First-principles data

| crystal | space group | system | method | remark | result | experiment |
|---|---|---|---|---|---|---|
| Ti$_{4}$Mo$_{2}$CN | P$\bar{3}$m1 | at 8 GPa | DFT (PBE) | - | lattice constant a 2.901 Å; lattice constant c 14.10 Å; density 6.615 g/cm³; mean distance to the nearest neighbour 2.263 Å; shortest distance from N to its first shell of neighbours 2.061 Å; longest distance from N to its first shell of neighbours 2.061 Å | - |
| CuAu-type InGaAs$_{2}$ | - | - | optB88-vdW | - | bulk modulus 53 GPa | - |
| HfWC$_{2}$ | R$\bar{3}$m | - | PW91 | - | density of states within about 0.4 eV of the Fermi level 0.285 states/eV per atom | - |
| TlBiSSe | P4/mmm | - | SevenNet-l3i5 (machine-learned potential) | - | elastic constant C44 10.82 GPa; Poisson's ratio (Hill average) 0.362; longitudinal speed of sound in a polycrystal 3.000 km/s; transverse speed of sound in a polycrystal 1.393 km/s; elastic Debye temperature 154.6 K | - |
| Ga$_{6}$N$_{5}$P | P3m1 | - | GFN1-xTB (tight binding) | - | elastic constant C44 33.28 GPa; Poisson's ratio (Hill average) 0.288; Vickers hardness (empirical estimate) 6.329 GPa; longitudinal speed of sound in a polycrystal 5.365 km/s; transverse speed of sound in a polycrystal 2.925 km/s; elastic Debye temperature 396.8 K | - |
| KBiZr$_{2}$O$_{6}$ | Pmm2 | - | DFT (PBE) | - | volume 14.8 Å³/atom | - |
| InGa$_{3}$P$_{4}$ | P3m1 | - | r2SCAN meta-GGA | - | hole mass (harmonic mean over directions) 0.299 m_e | - |
| In$_{3}$Ga$_{3}$N$_{4}$Sb$_{2}$ | Cm | (100) in-plane biaxial strain of -3% | DFT (PBEsol) | - | volume 17.1 Å³/atom | - |
| NiS | P4/nmm | at 2 GPa | DFT (PBEsol) | - | calculated band gap 0.00 eV | NiS (hexagonal NiAs-type, low-temperature phase, P63/mmc) at ambient pressure: band gap 0.15 eV (single crystal, optical reflectivity) |
| KH (potassium hydride) | Fm$\bar{3}$m | - | DFT (PBEsol) | - | static permittivity 7.6 | - |
| BeSrF4 | Pmmn | - | LAK | doubtful | hole mass (harmonic mean over directions) 4.464 m_e | - |
| Ta3WSi2 | C2 | +2.4% shear strain between [001] and [010] | r2SCAN meta-GGA | - | calculated band gap 0.00 eV | - |